First-principles data

formula; symmetry; case; theory; remark; computed E_g [eV]; measured
GeAs2Te4; #166; uniaxially strained by -1% along [11-20]; GW (G0W0@r²SCAN); doubtful; 0.21; -
Ge4SnO5; #79; -; PBEsol; -; 0.62; -
Te2O2SeS; #6; +1% isotropic strain within the (001) plane; HSE06+D3; -; 2.20; -
C20H16Br2; #2; at a pressure of 3 GPa; rVV10; -; 2.63; -
magnesium fluorozirconate (MgZrF6); #123; -; PBE0; -; 2.59; -
MnCoGe; #194; uniaxially strained by -0.75% along [11-20]; HISS; -; 0.00; -
In2SnF4; #139; -; HSE06; -; 1.43; -
ZrTi3B2; #2; -; HSE06; -; 0.00; -
Ir7Hg; Fm-3m; -0.5% biaxial strain in the (111) plane; r2SCAN; -; 0.00; -
pyrolusite (manganese(IV) oxide); -; -0.75% isotropic strain within the (001) plane; PBEsol+DMFT; -; 1.39; unstrained MnO2 (P42/mnm): band gap 0.26 eV (powder)
magnesium indium selenide (MgIn2Se4); #166; -; HSE06+D3; -; 1.36; -
InGa2Se4; P-42m; -; r2SCAN; -; 0.00; -
LiScRhSb; F-43m; -; HSE06; -; 1.18; -
tribarium tungstate (Ba3WO6); #225; -; r2SCAN; -; 3.12; -
GeSi7C2; #44; at the lattice parameters of SnSi7C2; HSE06; -; 0.00; -
Zn2SnPbAs4; #40; at the lattice parameters of Zn2SnGeAs4; HSE06; -; 0.00; -